Experimentally, unstrained ZnS (8-layer polytype, P63mc) has a volume of 19.71 Å³/atom (diffraction). With SevenNet-l3i5 (machine-learned potential), we obtain for 6H-ZnS in P63mc (-1.5% uniaxial strain along [11-20]) a V/N of 20.1 Å^3/atom. With PBEsol+DMFT, we obtain for CoNi2Zn in P4/mmm a largest persistent d-electron local moment in the paramagnet of 1.268 Bohr magnetons, a highest instantaneous on-site magnetic moment of the d electrons of 1.683 Bohr magnetons and a quasiparticle mass enhancement 1/Z of 3.311. With DFT-HSE06, we obtain for monoclinic Sr₂ScNbO₆ in #12 a V/N of 13.1 Å^3/atom. Experimentally, PdCu4 (P42/m) has a volume of 12.44 Å³/atom (diffraction). Calculations on orthorhombic PdCu₄ in #71 with HSEsol yield a V/N of 12.1 Å^3/atom. Calculations on orthorhombic C₄H₄I₂ZnN₂ in #74 (pressurized to 3 GPa) with sX-LDA yield a calculated band-gap energy of 2.03 eV. With DFT (LDA), we obtain for CH4 in I-43m a V/N of 7.5 Å^3/atom. Calculations on rhombohedral RbK₂Cu₃As₂ in #166 with DFT-HSE06 yield a V/N of 26.0 Å^3/atom. With PET-OMat-S (machine-learned potential), we obtain for rhombohedral In₂Al₅P₃Sb₄ in #160 (remark: without LO-TO splitting) a maximum zone-center phonon frequency (no LO-TO splitting) of 416 1/cm. With SevenNet-0 (machine-learned potential), we obtain for InGa5Al2As8 in C2 (at 3 GPa) a V/N of 23.3 Å^3/atom. Calculations on trigonal MoRu₆Co₃ in #156 with SevenNet-l3i5 (machine-learned potential) yield a V/N of 13.4 Å^3/atom. Calculations on tetragonal ordered W₀.₅Mo₀.₅Pt in #123 with DFT-HSE06 yield a DOS within ~0.2 eV of EF of 0.515 states/eV per atom and an average Fermi velocity of 6.363 10⁵ m/s. Calculations on C4H3RuO4P in Cc with HSE06+D3 yield a calculated band-gap energy of 4.30 eV. With DFT-HSE06, we obtain for orthorhombic Ge₃O₄ in #55 (under +3.38% shear between [100] and [010]) a calculated direct gap Eg,dir of 2.307 eV. With DFT-r2SCAN, we obtain for hexagonal LaCo in #194 (-1% (0001) biaxial strain) a DOS within ~0.2 eV of EF of 0.583 states/eV per atom, an average Fermi velocity of 4.468 10⁵ m/s, a spin polarization near the Fermi level of 16.25 % and a maximum site-projected spin moment of 1.169 Bohr magnetons. With DFT-r2SCAN, we obtain for Ti3PtSi4 in Pm (+1.5% uniaxial strain along [001]) a maximum distance from Si to its first-shell neighbors of 2.913 angstrom and a mean ε_trans of -0.447 %. Calculations on hexagonal SrHgAs in #187 with DFT-HSE06 yield a V/N of 27.6 Å^3/atom. In the lab, unstrained Ti2AlN (MAX phase, P63/mmc) shows a band gap of 0 eV (a metal, no gap). Calculations on Ti₂AlN MAX phase (uniaxial strain ∥ [0001]: -1.6%) with PBEsol+DMFT yield a calculated band-gap energy of 0.00 eV. With DFT-HSE06, we obtain for triclinic Co₃RuNi₄Si₄ in #2 (+1% (100) biaxial strain) a DOS within ~0.4 eV of EF of 0.495 states/eV per atom. With TPSS, we obtain for trigonal In₄Al₂P₅As in #156 (ε_biax = +1.6% in the (0001) plane, all other strains zero) a calculated direct gap Eg,dir of 0.832 eV. Calculations on rhombohedral MgB₂GeO₆ in #148 with HSE06+BSE yield a binding energy of the lowest zero-momentum exciton of 0.844 eV, a lowest bright exciton energy of 6.004 eV, a strong-absorption onset (α = 10 μm⁻¹) of 5.872 eV, a reflectance (589 nm) of 8.658 % and a refractive index at a wavelength of 589 nm of 1.834. Calculations on trigonal PtRuCu₂Al₆ in #156 with DFT-r2SCAN yield a DOS within ~0.2 eV of EF of 0.237 states/eV per atom. With SevenNet-l3i5 (machine-learned potential), we obtain for cubic Cr₄CoRh in #216 a G_Hill of 77.55 GPa, a VRH-averaged elastic modulus E of 206.4 GPa, a C11 of 295.6 GPa, a C12 of 157.3 GPa, a C44 of 83.76 GPa and a Poisson's ratio νH in the Hill approximation of 0.331. With DFT-PBEsol, we obtain for rhombohedral YPt₂NiGa₄ in #166 a DOS within ~0.2 eV of EF of 0.440 states/eV per atom. Calculations on tetragonal Zr₂NiAu₃ in #99 with DFT-PBEsol yield a DOS within ~0.2 eV of EF of 0.448 states/eV per atom. Experimentally, LiInSe2 (Pna21) has a band gap of 2.86 eV. With MS2, we obtain for chalcopyrite LiInSe₂ a calculated direct gap Eg,dir of 2.104 eV. Experiment gives PbSnO3 (Fd-3m) a band gap of 2.8 eV (powder, UV-vis diffuse reflectance). Calculations on rhombohedral PbSnO₃ in #148 with HSE12s yield a calculated band-gap energy of 4.29 eV. Calculations on orthorhombic ordered Hf₃.₅Zr₀.₅CN in #25 with DFT-r2SCAN yield a V/N of 15.9 Å^3/atom. When unstrained LaCoGe (P4/nmm) is measured, the volume is 20.60 Å³/atom (diffraction). With rVV10, we obtain for tetragonal LaCoGe in #129 (-2.25% (001) biaxial strain) a V/N of 20.7 Å^3/atom. Calculations on PbSnSe2 in Amm2 (+2% uniaxial strain along [010], other dimensions held) with rev-vdW-DF2 yield an energy difference ΔE with respect to the unstrained lattice of 2.514 meV per atom and a σ (uniaxial, tension positive) of 1.564 GPa. Calculations on HfTi5Sn4 in P4/m with DFT-r2SCAN yield a DOS within ~0.2 eV of EF of 0.840 states/eV per atom. With r²SCAN+D3(BJ), we obtain for Mo2S2SeTe in P3m1 (remark: without LO-TO splitting) a maximum zone-center phonon frequency (no LO-TO splitting) of 435 1/cm. When unstrained AgGaS2 (I-42d) is measured, the band gap is 2.7 eV (300 K, thermal gap). Calculations on chalcopyrite AgGaS₂ (uniaxial strain ∥ [100]: +2%) with HSEsol yield a calculated band-gap energy of 2.13 eV.